PBE predicts that Li3P in P6/mmm has a mean atomic volume of 20.0 Å^3/atom. In the lab, Li3P (P63/mmc) shows a volume of 14.63 Å³/atom (167 K, diffraction).
PBE gives RbCd4As3 in R-3m (+2% equibiaxial strain in (0001)) a mean atomic volume of 29.0 Å^3/atom. Measurements on unstrained RbCd4As3 (R-3m) find a volume of 26.70 Å³/atom (200 K, diffraction).
PBE gives Y2TaNbO8 in P2 (at 12 gigapascals) a mean atomic volume of 11.6 Å^3/atom.
PBEsol predicts that Pd2Ni2GeSi3 in Pm (+0.75% biaxial strain in the (001) plane) has a mean atomic volume of 13.6 Å^3/atom.
PET-MAD-S 1.6 (machine-learned potential) gives NaAsNBr in R3m a mean atomic volume of 17.4 Å^3/atom.
PET-OMat-S+D3(BJ) (machine-learned potential) predicts that CaH2O2 in P-3m1 (+1.5% equibiaxial strain in (0001)) has a mean atomic volume of 10.8 Å^3/atom. In the lab, unstrained CaH2O2 (P-3m1) shows a volume of 10.96 Å³/atom (diffraction).
PBE gives Ta2C in P-31m a mean atomic volume of 14.0 Å^3/atom. Experimentally, Ta2C (P-3m1) has a volume of 13.77 Å³/atom (293 K, diffraction).
LDA predicts that Al2AsSb in P3m1 has a mean atomic volume of 25.5 Å^3/atom.
SevenNet-l3i5 (machine-learned potential) predicts that PtAu in R-3m has a mean atomic volume of 16.8 Å^3/atom.
r²SCAN predicts that CuAlC2O6 in R-3 (-1.5% equibiaxial strain in (0001)) has a mean atomic volume of 9.0 Å^3/atom.
PBEsol gives PtCu4 in R-3m a mean atomic volume of 12.3 Å^3/atom.
EAM (force field) predicts that fluorite-type Al2Cu has a mean atomic volume of 15.2 Å^3/atom. Experiment gives Al2Cu (I4/mcm) a volume of 14.96 Å³/atom (diffraction).
r²SCAN+rVV10 gives PbSiN2 in P3m1 (-0.5% biaxial strain in the (0001) plane) a mean atomic volume of 15.0 Å^3/atom.
r²SCAN gives Au2NiSn in F-43m a mean atomic volume of 16.8 Å^3/atom.
PBE predicts that Ba3GeO5 in I4/mcm has a mean atomic volume of 17.9 Å^3/atom.
MACE-MPA-0 (machine-learned potential) predicts that Mn6PbGeC2 in P4/mmm has a mean atomic volume of 12.4 Å^3/atom.
LDA gives bcc La (at 4 gigapascals) a mean atomic volume of 29.9 Å^3/atom. When La (Fm-3m) at ambient pressure is measured, the volume is 37.13 Å³/atom (diffraction).
PBEsol gives δ-WN in P-6m2 (+3% equibiaxial strain in (0001)) a mean atomic volume of 10.5 Å^3/atom. Experimentally, unstrained WN (P-6m2) has a volume of 10.23 Å³/atom (diffraction).
PET-OMAD-S (machine-learned potential) predicts that TeSe3 in P4/mmm (+0.8% [001] uniaxial strain) has a mean atomic volume of 24.1 Å^3/atom.
SevenNet-0 (machine-learned potential) gives SnO2 in P3221 a mean atomic volume of 17.7 Å^3/atom. Experiment gives SnO2 (P42/mnm) a volume of 11.91 Å³/atom (diffraction).
PBE predicts that Hf2InS3 in P-3m1 has a mean atomic volume of 22.1 Å^3/atom.
PBEsol gives Nb3PtSi4 in Pm a mean atomic volume of 15.1 Å^3/atom.
PBEsol gives PbZnSSe in Pmm2 a mean atomic volume of 24.9 Å^3/atom.
r²SCAN predicts that gamma-Si3N4 in Fd-3m has a mean atomic volume of 8.3 Å^3/atom. In the lab, Si3N4 (P63/m) shows a volume of 10.40 Å³/atom (295 K, diffraction).
rev-vdW-DF2 predicts that GaAlSbBi in Pmm2 has a mean atomic volume of 31.7 Å^3/atom.
r²SCAN gives K5NaS3 in P-62m a mean atomic volume of 32.6 Å^3/atom.
MACE-MPA-0 (machine-learned potential) predicts that CdZnS2 in P3m1 has a mean atomic volume of 23.1 Å^3/atom.
PET-OMat-S (machine-learned potential) predicts that In5Al2P5Sb2 in R3m has a mean atomic volume of 27.3 Å^3/atom.
MACE-MPA-0+D3(BJ) (machine-learned potential) gives MgTaNbO6 in P42nm (+0.75% equibiaxial strain in (001)) a mean atomic volume of 11.8 Å^3/atom.
PET-OMAD-S (machine-learned potential) predicts that SrSnTi2Se6 in P4/mmm (at 4.5 gigapascals) has a mean atomic volume of 22.6 Å^3/atom.
PBEsol predicts that Ti5Ge3 in P63/mcm (-2% equibiaxial strain in (11-20)) has a mean atomic volume of 15.3 Å^3/atom. As measured, unstrained Ti5Ge3 (P63/mcm) has a volume of 16.06 Å³/atom (diffraction).
MACE-MPA-0 (machine-learned potential) predicts that K2Ca2AsBi in P4mm has a mean atomic volume of 36.5 Å^3/atom.